{"formula": "Ge7S5Se2", "sg": "C2/m", "xc": "DFT-PBEsol", "volume [Å³/atom]": 19.7}
{"formula": "C12H6Se6", "sg": "C2/c", "xc": "rVV10", "lowest optical phonon at the zone centre (negative if imaginary) [cm⁻¹]": 30.63}
{"formula": "SrFe2O6", "sg": "P63/mcm", "case": "in the SrRu2O6 lattice", "xc": "DFT-r2SCAN", "elastic constant C44 [GPa]": 28.99, "largest spin moment on one atom [μB]": 2.699, "Poisson's ratio (Hill average)": 0.243, "longitudinal speed of sound in a polycrystal [km/s]": 5.441, "transverse speed of sound in a polycrystal [km/s]": 3.168, "elastic Debye temperature [K]": 437.0}
{"formula": "Sn3ZrS3Se5", "sg": "Cm", "xc": "r2SCAN+D3(BJ)", "volume [Å³/atom]": 25.0}
{"formula": "NiPdCu4Zn6", "sg": "I4/mmm", "xc": "DFT-PBEsol", "energy of formation [eV/atom]": -0.19}
{"formula": "K6OSe2", "sg": "P-3m1", "xc": "DFT-HSE06", "energy of formation [eV/atom]": -1.11}
{"formula": "Fe4Ge", "sg": "I4/m", "case": "ferromagnetic alignment", "xc": "DFT-PBEsol", "lattice constant a [Å]": 6.186, "lattice constant c [Å]": 2.957, "density [g/cm³]": 8.687, "mean distance to the nearest neighbour [Å]": 2.437}
{"formula": "Sr2FeZnO6", "sg": "Fm-3m", "case": "pressurized to 9 GPa", "xc": "TM", "reflectance at 589 nm [%]": 38.34, "refractive index at 589 nm": 3.546, "extinction coefficient at 589 nm": 1.529, "refractive index at 193 nm": 1.472, "extinction coefficient at 193 nm": 0.271}
{"formula": "MoP2", "sg": "Pa-3", "xc": "TPSS", "computed band gap [eV]": 0.00, "experiment": "MoP2 (orthorhombic Cmc21): band gap = 0 eV (metallic, no gap)"}
{"formula": "Li4H16As3PC4O12", "sg": "P1", "xc": "rVV10", "remark": "doubtful: the cell isn't fully relaxed", "computed band gap [eV]": 4.22}
{"formula": "Co2Fe3Ni2", "sg": "R3m", "xc": "SevenNet-l3i5 (machine-learned potential)", "energy of formation [eV/atom]": -0.01}
{"formula": "TiV2Mn", "sg": "Fm-3m", "case": "in the TiV2Mo lattice", "xc": "DFT (LDA)", "density of states within about 0.2 eV of the Fermi level [states/eV per atom]": 1.665, "mean Fermi velocity [10⁵ m/s]": 3.137, "largest spin moment on one atom [μB]": 0.000}
{"formula": "KScNb2O6", "sg": "I-42m", "xc": "DFT (LDA)", "volume [Å³/atom]": 11.5}
{"formula": "Ni3CuAl2", "sg": "P3m1", "case": "(11-20) in-plane biaxial strain of -2.4%", "xc": "DFT-r2SCAN", "strain normal to the (11-20) plane [%]": 2.426}
{"formula": "NbPb2", "sg": "Fddd", "xc": "SevenNet-l3i5 (machine-learned potential)", "volume [Å³/atom]": 25.0}
{"formula": "Ti2AuNiCu2In2", "sg": "P-4m2", "case": "in the Zr2AuNiCu2In2 lattice", "xc": "r2SCAN+rVV10", "density of states within about 0.2 eV of the Fermi level [states/eV per atom]": 0.337}
{"formula": "Nb3Ru2Mo3", "sg": "Immm", "xc": "DFT-HSE06", "computed band gap [eV]": 0.00}
{"formula": "PuIn2", "sg": "Cmmm", "xc": "DFT (LDA)", "remark": "not the ground state", "net moment [μB/atom]": 0.00}
{"formula": "Mg3Ag2P2S", "sg": "P4/mmm", "xc": "PET-OMAD-S (machine-learned potential)", "elastic constant C11 [GPa]": 119.4, "elastic constant C12 [GPa]": 55.37, "elastic constant C13 [GPa]": 57.69, "elastic constant C33 [GPa]": 133.8, "elastic constant C44 [GPa]": -8.65}
{"formula": "K2CuAuCl6", "sg": "I4/mmm", "xc": "r2SCAN0", "remark": "doubtful: the step to a band edge, which was taken from another method's bands, may not hold here", "computed smallest direct gap [eV]": 1.706}
{"formula": "Ti4AlN3", "sg": "P63/mmc", "xc": "DFT-HSE06", "volume [Å³/atom]": 11.1, "experiment": "volume = 11.33 Å³/atom (diffraction)"}
{"formula": "MnFe4Co2Ni", "sg": "I4/mmm", "xc": "DFT-r2SCAN", "volume [Å³/atom]": 11.6}
{"formula": "La2Cu2Au3", "sg": "C2/m", "xc": "DFT-r2SCAN", "density [g/cm³]": 11.31, "mean distance to the nearest neighbour [Å]": 2.790, "lattice constant a [Å]": 10.20, "lattice constant b [Å]": 4.175, "lattice constant c [Å]": 7.347, "β of the conventional cell [°]": 110.8}
{"formula": "hexagonal CdSe", "xc": "OFR2", "mean electron mass [m_e]": 0.08, "experiment": "electron mass = 0.13 m_e (mean value)"}